Computed values

rVV10 gives tetragonal Fe4Co3Ni (I4/mmm) (-2.4% equibiaxial strain in (100)) a net magnetic moment of 2.06 μB per atom.
PET-OMat-S (machine-learned potential) gives Zn3P2O8 (C2/c) (+1.6% uniaxial strain along [010]) an energy relative to the unstrained cell of 0.721 meV/atom and a uniaxial stress, positive in tension of 1.073 GPa.
PBEsol gives orthorhombic Li3Mg3Ag2 (Amm2) a density of states within about 0.2 eV of the Fermi level of 0.349 states/eV per atom.
MACE-MPA-0 (machine-learned potential) predicts that WTaC2 (P4/mmm) has a shear modulus (Hill average) of 160.0 GPa, a Young's modulus (Hill average) of 423.0 GPa, an elastic constant C11 of 612.2 GPa, an elastic constant C12 of 352.1 GPa, an elastic constant C13 of 234.2 GPa and an elastic constant C33 of 700.4 GPa.
PET-OMat-S (machine-learned potential) predicts that monoclinic PbPdCo2O4 (P2/m) (uniaxially strained by -0.75% along [010]) has a volume of 11.7 Å³ per atom.
r²SCAN gives trigonal germanium carbide (P3m1) a lowest optical phonon at the zone centre (negative if imaginary) of 59.17 cm⁻¹, a mean electronic relative permittivity of 7.586, a long-wavelength refractive index (mean over directions) of 2.754 and a birefringence (extraordinary less ordinary index) of 0.035.
PET-OMat-S (machine-learned potential) predicts that monoclinic TaVO5 (Pm) (at 4.5 GPa) has a volume of 12.3 Å³ per atom. Experiment gives TaVO5 (Pnma) at ambient pressure a volume of 16.19 Å³/atom (diffraction).
PBE gives monoclinic HfZrNbN3 (P21/m) a volume of 11.5 Å³ per atom.